Simulation summary

crystal; space group; system; functional; remark; result; measured
Cs2TlYBr6; Fm-3m, no. 225; -; hybrid DFT (HSE06); -; calculated band gap 4.40 eV; -
YMoB4; Pbam, no. 55; -; DFT (r2SCAN); -; formation energy -0.67 eV/atom; -
CuGa3P2Se2; P-4m2, no. 115; -; a learned potential, quasi-harmonic to first order, on a structure that the potential relaxed and DFT didn't; -; thermal expansion along c at 300 K by a learned potential 8.9 10⁻⁶/K; -
MgCu6Al6; Immm, no. 71; -; DFT (r2SCAN); -; magnetic moment 0.00 μB/atom; -
HfCuSi2; P4/nmm, no. 129; -; DFT (r2SCAN); -; "density 8.22 g/cm³; energy above competing phases 8 meV/atom; cohesive energy 5.37 eV/atom; states at Fermi level 0.34 per eV per atom"; -
CuCdAlS3; Cm, no. 8; -; HSE06 with spin-orbit coupling; -; "excess of the least direct gap over the band gap by HSE06 with spin-orbit coupling 0.00 eV; narrowing of HSE06's band gap by spin-orbit coupling 0.00 eV"; -
In2O(PO4); P-1, no. 2; -; AFQMC on the volume (with the RPA's size correction); -; "bulk modulus by AFQMC 94.7 GPa; volume by AFQMC 12.35 Å³ per atom; correction by AFQMC to the volume -1.5 %"; volume = 12.28 Å³/atom (diffraction)
Co3Ga2Sn2(103) slab; Immm, no. 71; -; DFT (r2SCAN); -; work function 4.26 eV; -
Ni2SiP; Pmc2_1, no. 26; -; DFT (r2SCAN); -; formation energy -0.42 eV/atom; -
BaAg2O2(10-10) slab; P-3m1, no. 164; -; DFT (r2SCAN); perhaps lowered by a distortion; surface energy 0.27 J/m2; -
Hf4GaN2(20-23) slab; P6_3/mmc, no. 194; -; DFT (r2SCAN); -; surface energy 2.09 J/m2; -
titanium nitride; -; -; the RPA on the bulk modulus (on r2SCAN's orbitals); -; bulk modulus by the RPA 284 GPa; bulk modulus = 288 GPa (rock salt (B1))
Ba3GdRu2O9; P63/mmc; -; hybrid DFT (HSE06); -; calculated band gap 1.42 eV; -
NaTi2O4; Pnma, no. 62; double counting: fixed, bands: r2scan, kelvin: 600; r2SCAN+DMFT at 600 K with a fixed double counting; -; magnetic ions' share of the states at the poorer edge of the gap by DMFT, taken as 0 if there is no gap or a wide band sets it 0.00 %; -
KEu2Cl7; P2_1/c, no. 14; -; hybrid DFT (HSE06); the magnetic order is undecided; "largest atomic moment 6.02 μB; magnetisation 0.46 T; lead of parallel spins over the best other order 0.0 meV per magnetic atom"; -
ordered Sr0.5Ca0.5O2; C2/m, no. 12; -; DFT (r2SCAN); -; magnetic moment 0.00 μB/atom; -